W3Se4S2 (space group P-6m2) | r2SCAN+rVV10 and r2SCAN | strongest IR peak position: 251 cm-1 | intensity of the strongest infrared line: 56.1 km/mol | total intensity of the IR-active modes: 68.8 km/mol | max. polar LO freq.: 426 cm-1
CuSO₄ (space group Pnma) | DFT-r2SCAN | mean on-site force constant Φii of Cu: 186 N/m | mean on-site force constant Φii of S: 1180 N/m | mean on-site force constant Φii of O: 365 N/m
K5Pr4Si4O16F (space group I-4), at 300 K | DFT-r2SCAN | lattice thermal conductivity (kL): 2.2 W/m-K | phonon thermal conductivity of the isotopically pure crystal: 2.2 W/m-K | κ_lat (grain size 100 nm): 1.7 W/m-K | phonon thermal diffusivity: 0.98 mm²/s | CV: 2.21 MJ/(m³ K) | heat-capacity-weighted relative anharmonic linewidth (% of phonon frequency): 2.2
Cd₄ZnO₅ (space group R3m) | DFT-r2SCAN | calculated bandgap energy: 0.13 eV; vs experiment: Cd0.8Zn0.2O (alloy, Fm-3m): optical gap = 2.52 eV (film, Optical gap)
ThCN (space group C2/m) | r2SCAN + SOC | relaxation-time-normalized electrical conductivity of the undoped crystal along its most conductive axis at 900 K: 0.0025 ×10¹⁸ per Ω m s | undoped conductivity-to-relaxation-time ratio in the second most conductive principal direction at 900 K: 0.0015 ×10¹⁸ per Ω m s | smallest eigenvalue of the σ/τ tensor at zero doping and 900 K: 7.5e-05 ×10¹⁸ per Ω m s
CuCoPtS₄ (space group Imma) | DFT-r2SCAN | maximum phonon frequency: 410 cm-1 | average phonon frequency ⟨ω⟩: 257 cm-1 | Debye temperature from the first moment of the phonon density of states: 493 K | largest phonon DOS gap: 0 cm-1 | phonon zero-point energy EZP: 47.8 meV/atom | constant-volume specific heat capacity at 298 K: 0.340 J g⁻¹ K⁻¹
ZnSc2VO6 (space group P1) | DFT-HSE06 | optical permittivity ε_opt: 4.54 | optical refractive index: 2.13 | birefringence δ: 0.105 | optical reflectivity at photon energies below Eg: 0.130 | electronic dipole polarizability: 14.1 Å³ per formula unit
CuCrV₄O₁₂ (space group C2) | r2SCAN+U and HSE06 (remark: signs depend on the cell's orientation) | piezoelectric coefficient d14: -2.1 pC/N | piezoelectric coefficient d16: -0.3 pC/N | piezoelectric coefficient d21: -2.7 pC/N | piezoelectric coefficient d22: 2.6 pC/N | piezoelectric coefficient d23: 0.4 pC/N | piezoelectric coefficient d25: -1.2 pC/N
ZrO(SO₄) (space group Pnma) | DFT-r2SCAN (remark: has imaginary modes) | frequency of the most unstable phonon mode: -60 cm-1 | maximum phonon frequency: 1277 cm-1 | highest LO phonon frequency at Γ: 1276 cm-1
RhAsSe (space group P2₁3), p-type carriers | r2SCAN + SOC (remark: The undoped crystal's own electrons and holes change the coefficient by 10 μV/K or more up to 10¹⁸ per cm³ at 900 K, and the second set's often at heavier doping and lower temperature too. Those values hang on the gap, and on giving electrons and holes the same relaxation time. r2SCAN usually makes a gap too narrow. HSE06 gives these bands a gap of 1.47 eV) | (S²σ/τ)_max at T = 300 K: 31 ×10¹⁰ W/(m K² s) | (S²σ/τ)_max at T = 600 K: 68 ×10¹⁰ W/(m K² s) | (S²σ/τ)_max at T = 900 K: 98 ×10¹⁰ W/(m K² s)
BaGeF₆ (space group R3̄m), p-type carriers | r2SCAN + SOC | (S²σ/τ)_max at T = 300 K: 8.8 ×10¹⁰ W/(m K² s) | (S²σ/τ)_max at T = 600 K: 19 ×10¹⁰ W/(m K² s) | (S²σ/τ)_max at T = 900 K: 23 ×10¹⁰ W/(m K² s)
Ca3ZnMnO6 (space group R-3c) | r2SCAN+U (remark: without LO-TO splitting) | highest Γ-point phonon frequency: 667 cm-1
AgPSe3 (space group C2/m), electrons | r2SCAN + SOC (remark: The undoped crystal's own electrons and holes change the coefficient by 10 μV/K or more up to 10¹⁹ per cm³ at 900 K, and the second set's often at heavier doping and lower temperature too. Those values hang on the gap, and on giving electrons and holes the same relaxation time. r2SCAN usually makes a gap too narrow. HSE06 gives these bands a gap of 1.53 eV) | S at carrier concentration 1e+18 cm⁻³ and T = 900 K: -296 uV/K | S at carrier concentration 1e+19 cm⁻³ and T = 900 K: -524 uV/K | S at carrier concentration 1e+20 cm⁻³ and T = 900 K: -341 uV/K | S at carrier concentration 1e+21 cm⁻³ and T = 900 K: -151 uV/K
Zr₃CN₂ (space group Immm) | DFT-r2SCAN | percent a-axis strain at 1% volumetric strain: 0.33 | percent change in lattice parameter b per 1% change in volume: 0.32 | relative change in cell parameter c (%) for a relative volume change of 1%: 0.34
AgCrSnS₃ (space group Cmcm) | r2SCAN and PBEsol+U | strongest IR peak position: 271 cm-1 | intensity of the strongest infrared line: 568 km/mol | total intensity of the IR-active modes: 2037 km/mol | max. polar LO freq.: 357 cm-1
BiCdS₂Br (space group C2/m) | DFT-r2SCAN | max. polar LO freq.: 307 cm-1